Computed values

compound & symmetry & functional & volume per atom [Å3/atom] & measured \\
\hline
monoclinic As$_2$NiPr & P2$_1$/m, no. 11 & DFT (r2SCAN) & 19.9 & - \\
monticellite (CaMgO$_4$Si) & - & DFT (r2SCAN) & 12.1 & volume = 12.24 Å³/atom (diffraction) \\
monoclinic Ru$_4$Se$_7$Te & P2$_1$, no. 4 & r2SCAN+rVV10 & 18.1 & - \\
Nb3Ir5 & P4/mmm & DFT (r2SCAN) & 15.3 & - \\